In experiments on CdCN2 (R-3m), a = 3.532, c = 14.555 Å (diffraction). At the r2SCAN level, CdCN2 (space group R-3m) shows an a-axis lattice constant of 3.556 Å, a c lattice constant of 14.58 Å, a ρ of 4.754 g/cm3, an average nearest-neighbor distance of 1.517 Å, a minimum first-shell coordination distance d_min of Cd of 2.378 Å and a distance from Cd to its farthest first-shell neighbor of 2.378 Å. According to HSE06+D3, Se2S (space group C2) (-0.5% (010) biaxial strain) has an a-axis lattice constant of 7.768 Å, a b of 4.783 Å, a c lattice constant of 4.690 Å, a ρ of 3.621 g/cm3, an average nearest-neighbor distance of 2.200 Å and a minimum first-shell coordination distance d_min of Se of 2.200 Å. According to r2SCAN, In2TeMoO8 (space group Cmmm) has an a-axis lattice constant of 6.680 Å, a b of 6.868 Å, a c lattice constant of 6.430 Å, a ρ of 6.543 g/cm3 and an average nearest-neighbor distance of 1.998 Å. At the r2SCAN level, Hf2RhCu3 (space group P4mm) (under 4 GPa) shows an a-axis lattice constant of 3.292 Å, a c lattice constant of 8.219 Å, a ρ of 12.13 g/cm3, an average nearest-neighbor distance of 2.662 Å, a minimum first-shell coordination distance d_min of Cu of 2.628 Å and a distance from Cu to its farthest first-shell neighbor of 2.850 Å. At the r2SCAN level, Ga4Al2N4SbP (space group Cm) shows an a-axis lattice constant of 5.994 Å, a b of 10.38 Å, a c lattice constant of 5.987 Å, a ρ of 5.121 g/cm3, an average nearest-neighbor distance of 2.021 Å and a conventional unit cell angle β of 109.4 degrees. According to r2SCAN+D3(BJ), HfSSe (space group P3m1) (-2.4% (0001) biaxial strain) has an a-axis lattice constant of 3.602 Å, a c lattice constant of 18.31 Å, a ρ of 7.011 g/cm3, an average nearest-neighbor distance of 2.577 Å, a minimum first-shell coordination distance d_min of Se of 2.635 Å and a distance from Se to its farthest first-shell neighbor of 2.648 Å. Experimentally, unstrained Cu3AsS4 (orthorhombic, Pmn21) has a density of 4.37 g/cm³ (experimental). According to r2SCAN, Cu3AsS4 (space group P-43m) (+2% biaxial strain in the (111) plane) has an a-axis lattice constant of 5.304 Å, a ρ of 4.387 g/cm3, an average nearest-neighbor distance of 2.279 Å, a minimum first-shell coordination distance d_min of S of 2.276 Å, a distance from S to its farthest first-shell neighbor of 2.336 Å and a strain along the (111) plane normal of -1.489 %. When TaAl3 (I4/mmm) is measured, the density is 6.92 g/cm³ (X-ray density). According to r2SCAN, tantalum trialuminide (TaAl3) (space group P4/mmm) has an a-axis lattice constant of 2.782 Å, a c lattice constant of 8.479 Å, a ρ of 6.628 g/cm3 and an average nearest-neighbor distance of 2.782 Å.